{"compound": "orthorhombic BaO2", "space_group": "Cmce", "system": "O-site F (site 1 of 2), substituted fraction x = 1/16", "method": "r2SCAN+D3(BJ)", "substitution energy [eV]": -2.08}
{"compound": "hexagonal Ni7Sn", "space_group": "P-6m2", "method": "DFT (PBEsol)", "density of states within about 0.4 eV of the Fermi level [states/eV per atom]": 1.437, "spin polarisation near the Fermi level [%]": -37.31, "largest spin moment on one atom [μB]": 0.577}
{"compound": "tetragonal ScTiNi4Al2", "space_group": "P4/mmm", "system": "Ti-site Zr, substituted fraction x = 1/4", "method": "DFT (PBEsol)", "density of states within about 0.4 eV of the Fermi level [states/eV per atom]": 0.676}
{"compound": "monoclinic HfZr2Ir2Cu", "space_group": "C2/m", "method": "r2SCAN meta-GGA", "density [g/cm³]": 12.82, "mean distance to the nearest neighbour [Å]": 2.818, "lattice constant a [Å]": 9.127, "lattice constant b [Å]": 6.678, "lattice constant c [Å]": 7.242, "β of the conventional cell [°]": 108.3}
{"compound": "orthorhombic TaW2Mo", "space_group": "Imm2", "system": "neutral Ta monovacancy, 36-atom supercell, referenced to the pure elements", "method": "DFT (PBEsol)", "formation energy [eV]": 4.81}
{"compound": "monoclinic SrZnB2O5", "space_group": "C2", "system": "neutral B monovacancy, 27-atom supercell, referenced to the pure elements", "method": "TM", "remark": "doubtful: it includes the strain energy of another functional's geometry", "formation energy [eV]": 8.13}
{"compound": "trigonal Te", "space_group": "P3121", "system": "Ca substitutional, 11.1% Ca substitution", "method": "HSE06 hybrid DFT", "theoretical widest gap near the Fermi level [eV]": 0.578, "theoretical gap between filled and empty levels [eV]": 0.578, "expt.": "undoped Te (trigonal, P3121): band gap 0.32 eV (quoted from earlier literature)"}
{"compound": "(100) monoclinic Sc3Pd7 surface", "space_group": "C2/m", "system": "21.1-Å-thick slab", "method": "HSE12s", "remark": "doubtful: it includes the strain energy of another functional's geometry", "surface energy [J/m2]": 1.47}